Compound; Symmetry; Case; Method; Atomic volume [Å³ per atom]; experimental value
In4PAsSb2; R3m; +2% biaxial strain in the (0001) plane; SevenNet-0 (machine-learned potential); 32.9; -
AlTaO₄; I4₁md; -; DFT (PBE); 10.6; AlTaO4 (C2/m): volume = 11.73 Å³/atom (diffraction)
rock-salt VN; -; -; DFT (PBEsol); 8.5; volume = 8.82 Å³/atom (293 K, diffraction)
Sr2HfSnO6; P4/mmm; at 2.5 GPa; PET-MAD-S 1.6 (machine-learned potential); 13.5; -
rock-salt InAs; Fm3̄m; biaxially strained by -0.8% in the (111) plane; DFT-LDA; 21.7; unstrained InAs (F-43m): volume = 27.79 Å³/atom (diffraction)
ordered Cd₀.₅Zn₀.₅Se; R3m; biaxially strained by +2% in the (0001) plane; PET-OMAD-S+D3(BJ) (machine-learned potential); 25.0; -
Cs2AgYCl6; Fm-3m; -; DFT-LDA; 28.0; -
Co2PtPd; Cmmm; spins alternating (001) planes; DFT (PBE); 13.4; -